Calculated properties

Compound; Space group; System; Method; Remark; Result; lab value
RuSe2; P-3m1; -; r²SCAN+D3(BJ); -; bulk modulus K 65 GPa; -
VNiSb; Pnma; at the lattice parameters of VNiAs; DFT (PBEsol); -; "mean nearest-neighbor separation 2.364 angstrom; ⟨dNN⟩ (Sb site, 9-fold coordination) 2.444 angstrom"; -
LiNbO2; P63/mmc; -2.4% uniaxial strain along [11-20]; HSE06 hybrid DFT; -; calculated electronic band gap 2.30 eV; -
Sr2PbO4; Cmce; -; PBEsol+D3(BJ); -; volume per atom 15.8 Å³ per atom; Sr2PbO4 (Pbam): volume 15.47 Å³/atom (diffraction)
VS2; R-3m; -; r²SCAN+rVV10; "not the ground state; doubtful"; "electronic density of states near the Fermi level (within about 0.2 eV) 0.714 states/eV per atom; average Fermi velocity 3.104 10⁵ m/s"; -
NbPt2SSe5; Cm; -; r²SCAN+D3(BJ); -; "mass density 7.796 g/cm^3; mean nearest-neighbor separation 2.476 angstrom; a-axis length 18.45 angstrom; length of lattice vector b 3.603 angstrom; lattice parameter c 5.833 angstrom; angle between the a and c axes of the conventional cell 90.69 °"; -
CdMnGe; P4/nmm; at the lattice parameters of CdMnSi; HSE06 hybrid DFT; -; calculated electronic band gap 0.00 eV; -
CaAgCl4; I4/mcm; -; DFT (PBEsol); -; volume per atom 23.5 Å³ per atom; -
NaAlSiO4; I-4; -; DFT (PBEsol); -; "Hill shear modulus 33.55 GPa; E_Hill 84.18 GPa; C11 107.3 GPa; C12 21.53 GPa; C13 42.57 GPa"; NaAlSiO4 (nepheline, P63): shear modulus 28.2 GPa (natural mineral, Southeast Tuva), Young's modulus 70.1 GPa (natural mineral, Southeast Tuva)
Ba5As2OSe; P4/mmm; -; DFT (PBEsol); -; "C33 77.28 GPa; C44 18.17 GPa; Poisson's ratio from the Hill-averaged bulk and shear moduli 0.264; longitudinal sound speed in the polycrystalline material 3.701 km/s; polycrystalline transverse sound velocity 2.096 km/s; Debye temperature from elastic constants 215.5 K"; -
Sr4Zn8SnGeSi6; I-42m; 2.5 GPa; DFT (PBEsol); -; electronic density of states near the Fermi level (within about 0.4 eV) 0.176 states/eV per atom; -
zeta phase FeZn13; -; under biaxial strain of -1.2% in the (001) plane; DFT-LDA; -; electronic density of states near the Fermi level (within about 0.4 eV) 0.288 states/eV per atom; -
rhombohedral S; -; under biaxial strain of -1.5% in the (11-20) plane; rev-vdW-DF2; -; volume per atom 22.1 Å³ per atom; unstrained S (R-3): volume 24.10 Å³/atom (diffraction)
InSb; P63/mmc; on the lattice of InAs; AM05; -; calculated electronic band gap 0.00 eV; unstrained InSb (cubic, F-43m): band gap 0.18 eV (300 K)
Fe6CoPt2Mn; P4mm; -; SevenNet-0 (machine-learned potential); -; bulk modulus K 149 GPa; -
U2Fe3Ge; P6_3/mmc; -; r2SCAN meta-GGA; doubtful: it includes the strain energy of another functional's geometry; heat of formation 0.01 eV per atom; -
Ta6PtAl2; P-62m; -; WC; -; electronic density of states near the Fermi level (within about 0.2 eV) 0.504 states/eV per atom; -
Mo4Ru3Al; Pmmm; on the lattice of Ti4Ru3Al; DFT (PBEsol); -; electronic density of states near the Fermi level (within about 0.2 eV) 1.396 states/eV per atom; -
Pb2CdSnS4; I4/mmm; -; DFT (PBEsol); -; "electronic density of states near the Fermi level (within about 0.4 eV) 0.077 states/eV per atom; energy relative to the P4mm ordering 0.131 meV/atom"; -
GeH4; P2_12_12_1; -; DFT-LDA; -; 50th-percentile optical transition energy 7.797 eV; -
FrCrSe2; R-3m; -; HSE06 hybrid DFT; -; total magnetic moment per atom 0.75 μB per atom; -
Ca2ScBiO6; Fm-3m; -; DFT (PBEsol); doubtful; me* 0.51 m0; -
CV2; P-3m1; under biaxial strain of +2% in the (11-20) plane; HSE06 hybrid DFT; -; "average Fermi velocity 2.791 10⁵ m/s; strain energy per atom 12.32 meV/atom; mean in-plane stress σ∥ (positive = tensile) 9.297 GPa"; -
Sr3PbCu2O6; P-1; P-1 configuration, 44% heteroatomic pairs; SevenNet-l3i5 (machine-learned potential); -; "Hill shear modulus 44.25 GPa; E_Hill 114.8 GPa; highest Gamma-point phonon wavenumber of the calculated cell 494.9 cm^-1; energy relative to the C2 ordering 0.621 meV/atom; Poisson's ratio from the Hill-averaged bulk and shear moduli 0.297; longitudinal sound speed in the polycrystalline material 4.899 km/s"; -